HSE run on In2SnTe5 in P1 finished: mean atomic volume = 41.0 Å^3/atom
r²SCAN run on Hf1 Ir6 Sc4 Ti1 in C2/m finished: mean atomic volume = 16.5 Å^3/atom
PET-OMAD-S (machine-learned potential) run on Se6 Te1 Zn7 in Imm2 finished: mean atomic volume = 23.1 Å^3/atom
DFT-LDA run on Pd1 Si2 Zr2 in Immm finished: mean atomic volume = 16.3 Å^3/atom
MS-PBEl run on Hg1 Zr5 in P4/mmm finished: mean atomic volume = 22.6 Å^3/atom
r²SCAN run on Cs2 Na1 Se3 Ta1 Te1 in Cm finished: mean atomic volume = 37.7 Å^3/atom
HISS run on Al2 S1 Se3 Sn2 in Fmm2, uniaxially strained by -3% along [010] finished: mean atomic volume = 25.3 Å^3/atom
DFT-LDA run on distrontium cuprate (Sr2CuO3) in Immm, under biaxial strain of -1% in the (010) plane finished: mean atomic volume = 13.6 Å^3/atom [experiment: unstrained Sr2CuO3 (Immm): volume 14.54 Å³/atom (diffraction)]
GGA-PBEsol run on Mg1 Se3 Zn2 in I-4m2, under biaxial strain of -3% in the (001) plane finished: mean atomic volume = 23.0 Å^3/atom
GGA-PBEsol run on Ga1 Mn1 Nb1 in I4mm finished: mean atomic volume = 14.0 Å^3/atom
r²SCAN run on zirconium disilicide (ZrSi2) in Cmcm finished: mean atomic volume = 16.8 Å^3/atom [experiment: volume 16.79 Å³/atom (diffraction)]
MACE-MPA-0 (machine-learned potential) run on Ba1 O6 Sc2 Sn1 in R3 finished: mean atomic volume = 13.9 Å^3/atom
HSE run on Ag1 Pt4 Ti5 in Pmmm finished: mean atomic volume = 15.5 Å^3/atom
HSE run on Ba1 O6 Pb1 S1 in P312 finished: mean atomic volume = 14.5 Å^3/atom
MS0 run on Au1 Hf1 In1 in F-43m finished: mean atomic volume = 21.6 Å^3/atom
r²SCAN run on Al1 As3 Ga3 N1 in Pm finished: mean atomic volume = 19.2 Å^3/atom
r²SCAN+SOC run on Br4 Cs1 Cu2 Tl1 in I222 finished: mean atomic volume = 34.8 Å^3/atom
r²SCAN run on As1 Ca1 Mn2 N1 in Cmcm finished: mean atomic volume = 15.9 Å^3/atom
HSE run on Mo1 Rh2 Si1 in P4/mmm finished: mean atomic volume = 13.3 Å^3/atom
GGA-PBEsol run on Pd1 Sn1 in P63/mmc finished: mean atomic volume = 19.7 Å^3/atom [experiment: Pd1 Sn1 (Pnma): volume 18.74 Å³/atom (diffraction)]
GGA-PBEsol run on Al5N2PAs2 in R3m finished: mean atomic volume = 16.9 Å^3/atom
r²SCAN run on Ca1 Cd1 K2 Sb2 in P-4m2, uniaxially strained by +1.2% along [100] finished: mean atomic volume = 35.0 Å^3/atom
PBEsol+D3 run on Ga1 In3 S2 Se2 in R3m, under biaxial strain of -1% in the (0001) plane finished: mean atomic volume = 25.1 Å^3/atom
GGA-PBEsol run on Mg2GeO4 in Fd-3m, at 9 GPa finished: mean atomic volume = 9.6 Å^3/atom [experiment: Mg2GeO4 (Fd-3m) at ambient pressure: volume 10.01 Å³/atom (diffraction)]